First-principles data

## FeSbSe in P21/c, Co substituting for Fe, 1 in 12
DFT-PBEsol results
net spin magnetic moment per cell: 0.995 μB
largest local spin magnetic moment μ_spin: 0.468 μB

## LaAuAs in P3m1
HISS results
computed energy gap: 0.00 eV

## RbErO2 in R-3m
r2SCAN+SOC results
net magnetic moment μ: 0.74 μB/atom

## Sr4PSbI2 in P2/m
DFT-HSE06 results
computed largest gap near EF: 1.728 eV
computed E_gap (HOMO-LUMO): 1.728 eV

## Ga2Se3 in C2/m, 2D sheet, 2-layer-thick film
rVV10 results
hole conductivity effective mass (directional harmonic mean): 0.373 mₑ

## Au5Cu in P-62m, neutral copper vacancy, simulation box of 36 atoms
DFT-PBEsol results
average DOS within approximately ±0.4 eV of the Fermi level: 0.341 states/eV per atom

## SrPt2InSb in P2_1/m, (100) facet, film 9.4 angstroms in thickness
rev-vdW-DF2 results
remark: doubtful: it includes the strain energy of another functional's geometry
surface energy γ: 0.81 J/m²

## Ag5In2Sn2 in P-1, (010) facet, film 15.2 angstroms in thickness
DFT-PBEsol results
surface energy γ: 0.67 J/m²

## ZnGePAs in Cc, (010) surface, 3.9 Å film
DFT-HSE06 results
ionization potential: 5.99 eV

## InBiSe2 in R3m
LAK results
remark: doubtful: it includes the strain energy of another functional's geometry
E_f: -0.38 eV per atom

## Ga4PAs3 in P-4m2, Ge substituting for P, 1 in 4
DFT-r2SCAN results
computed largest gap near EF: 1.085 eV
computed E_gap (HOMO-LUMO): 0.000 eV
measured: Ga4PAs3 (alloy, F-43m): band gap 1.72 eV (film, photoluminescence)

## Pd2NiIn3 in P4/mmm
DFT-r2SCAN results
average volume per atom: 16.7 Å3/atom

## MgFe4Sn6 in I-42m, (100) surface, 9.8 Å film
BEEF-vdW results
net magnetic moment μ: 0.77 μB/atom

## RbH2OF in Pnma, substitutional chlorine on the fluorine site, substitution level 1/8
DFT-r2SCAN results
computed largest gap near EF: 5.964 eV
computed E_gap (HOMO-LUMO): 5.964 eV

## MgPd3Au3 in P6_3/m, substitutional silver on the palladium site, substitution level 1/12
r2SCAN+SOC results
average DOS within approximately ±0.4 eV of the Fermi level: 0.319 states/eV per atom

## Sc3Pd2 in R-3, substitutional lutetium on the scandium site (10-fold site), substitution level 1/18
HSE12s results
average DOS within approximately ±0.4 eV of the Fermi level: 0.817 states/eV per atom